{"formula": "Fe2Co3Al5", "sg": "R-3m", "xc": "r²SCAN", "remark": "the magnetic order is undecided", "net magnetization [μB/atom]": 0.04}
{"formula": "HfIr2Pt intermetallic", "sg": "C2/m, monoclinic", "case": "(001) slab", "xc": "r²SCAN", "surface energy γ [J/m^2]": 2.29}
{"formula": "dysprosium gallium telluride (DyGa2Te2)", "sg": "P-3m1, trigonal", "case": "H in an interstitial position", "xc": "r²SCAN", "remark": "4f moments left out", "interstitial hydrogen binding energy [eV]": 0.12, "volume occupied by a single inserted H atom [Å^3]": 10.2, "difference in total cell magnetic moment (with minus without one interstitial H atom) [μB]": 0.00}
{"formula": "Sr2SiSe4", "sg": "P21/m", "xc": "r2SCAN+rVV10", "mass density [g/cm3]": 4.48, "decomposition energy (negative if stable) [meV atom⁻¹]": -35, "cohesive energy Ec [eV/atom]": 4.40}
{"formula": "thorium nitride fluoride (ThNF)", "sg": "R-3m, rhombohedral", "xc": "HSE06", "calculated electronic band gap [eV]": 3.28, "measured": "band gap 3.0 eV (approximate experimental value)"}
{"formula": "radium protactinium nitride (RaPaN2)", "sg": "R-3m, rhombohedral", "case": "(0001) slab", "xc": "r²SCAN", "surface energy γ [J/m^2]": 0.53}
{"formula": "δ-molybdenum mononitride(20-21) slab", "sg": "P6_3mc, hexagonal", "xc": "r²SCAN", "surface energy γ [J/m^2]": 2.43}
{"formula": "CePa3", "sg": "Pm-3m", "xc": "PBE", "volume [Å³/atom]": 25.4}
{"formula": "ZrTi2Ga intermetallic", "sg": "Cmcm, orthorhombic", "case": "compare: mixture", "xc": "RPBE", "Eg (RPBE) [eV]": 0.00}
{"formula": "ZnNiSb2F16", "sg": "P2_1/c, monoclinic", "xc": "r2SCAN+rVV10", "mass density [g/cm3]": 4.28, "decomposition energy (negative if stable) [meV atom⁻¹]": 16, "cohesive energy Ec [eV/atom]": 3.61}
{"formula": "Sr2Cu2O5", "sg": "P4/mmm", "xc": "r²SCAN", "net magnetization [μB/atom]": 0.00}
{"formula": "PbI2", "sg": "Pnnm", "case": "interstitial H", "xc": "r2SCAN+rVV10, against HSE06's band edges", "position of the defect's donor level below E_CBM [eV]": 1.14, "interstitial hydrogen acceptor energy EA − EV [eV]": 1.51, "deepest defect level measured from the nearest band edge [eV]": 1.14}
{"formula": "c-GaN with 10^16 cm⁻³ of Mg incorporated during growth at 1300 °C and anion share 0", "xc": "Our DFT code (r2SCAN)", "Fermi level EF at T = 300 K [eV]": 1.82, "acceptor level above the valence band maximum [eV]": 0.127}
{"formula": "europium nickel germanide (EuNi2Ge2)", "sg": "I4/mmm, tetragonal", "xc": "r²SCAN", "maximum on-site magnetic moment [μB]": 6.71, "magnetisation μ0M [T]": 0.00, "modulus of the electron spin polarization P(EF) [%]": 0.0, "energy change from FM to the most stable non-FM ordering [meV per magnetic atom]": -14}
{"formula": "MgRh6Ge4", "sg": "P-6m2", "xc": "r²SCAN", "net magnetization [μB/atom]": 0.00}
{"formula": "BaAs4O6Te", "sg": "P6/mmm, hexagonal", "xc": "optB86b-vdW", "net magnetization [μB/atom]": 0.00}
{"formula": "BaZnBr4", "sg": "Pbcn", "xc": "r2SCAN+rVV10", "mass density [g/cm3]": 4.44, "decomposition energy (negative if stable) [meV atom⁻¹]": 13, "cohesive energy Ec [eV/atom]": 3.41}
{"formula": "lead magnesium fluoride (PbMgF6)", "sg": "R-3, rhombohedral", "case": "(01-15) slab", "xc": "r²SCAN", "ΔE_ads(CO) with the XC functional of this run [eV]": -0.57}
{"formula": "SnNOF5", "sg": "Cc, monoclinic", "xc": "HSE06", "calculated smallest valence-to-conduction band separation at the same k-point [eV]": 5.10}
{"formula": "barium nickel germanide (BaNiGe2)", "sg": "Cmcm, orthorhombic", "xc": "r²SCAN", "net magnetization [μB/atom]": 0.00}
{"formula": "Sr2NiO4", "sg": "I4/mmm", "xc": "r2SCAN+U", "maximum on-site magnetic moment [μB]": 0.85, "magnetisation μ0M [T]": 0.00, "modulus of the electron spin polarization P(EF) [%]": 100, "energy change from FM to the most stable non-FM ordering [meV per magnetic atom]": 9.3}
{"formula": "ZrSeS", "sg": "C2/m", "xc": "r2SCAN+rVV10", "volume [Å³/atom]": 30.0}
{"formula": "Ti4Re3HgBi intermetallic", "sg": "I4mm, tetragonal", "xc": "r2SCAN+rVV10", "volume [Å³/atom]": 17.8}
{"formula": "TiC/HfO2 (1.8 nm)/SiO2 (0.7 nm) with 3 N in the oxygen plane and 4 Ta in the contact plane", "xc": "Our DFT code (r2SCAN)", "Vth [V]": -0.0370, "decimal logarithm of the gate-oxide leakage current density [A/cm²]": -2.45, "channel sheet density Ns [10¹²/cm²]": 11.7, "effective work function φ_eff [eV]": 4.17}
{"formula": "40 µm thick 3C-GaN layer doped at 2 × 10¹⁵ cm⁻³", "xc": "PBEsol", "formation energy with respect to the binary compounds [meV atom⁻¹]": 6.5}
{"formula": "Al27Ga21N48:Sn", "xc": "VASP (PBEsol, Makov-Payne)", "ε(+/−) depth [eV]": -0.188, "U parameter of the defect centre [eV]": 0.465, "photoionisation energy [eV]": 1.03}
{"formula": "4H polytype of SiC containing 10^20.1 Al dopant atoms/cm³ after 2200 °C growth in a 10^−1 bar hydrogen ambient with anion share 1 followed by annealing at 1200 °C", "xc": "HSE06 with charged-cell correction", "remark": "hydrogen from H2 or its compound with the anion, whichever gives it the lower chemical potential", "acceptor level above the valence band maximum [eV]": 0.213}
{"formula": "scheelite-type rubidium pertechnetate", "sg": "I4_1/a, tetragonal", "xc": "r²SCAN", "net magnetization [μB/atom]": 0.00}
{"formula": "Sc5C2O3", "sg": "I4/mmm", "xc": "r²SCAN", "formation energy [eV/atom]": -2.35}
{"formula": "La2InGe2", "sg": "P4/mbm", "xc": "PBE", "mass density [g/cm3]": 6.69, "decomposition energy (negative if stable) [meV atom⁻¹]": -34, "cohesive energy Ec [eV/atom]": 4.42, "total DOS at the Fermi energy [per eV per atom]": 0.52}
{"formula": "Ba2SiSe4", "sg": "P2_1/m, monoclinic", "xc": "HSE06", "calculated smallest valence-to-conduction band separation at the same k-point [eV]": 3.26}
{"formula": "CaGeCl6(0001) slab", "sg": "P312, trigonal", "xc": "HSE06, with the vacuum from r2SCAN+rVV10", "IP (HSE06) [eV]": 8.74, "EA (HSE06, most stable surface) [eV]": 4.95}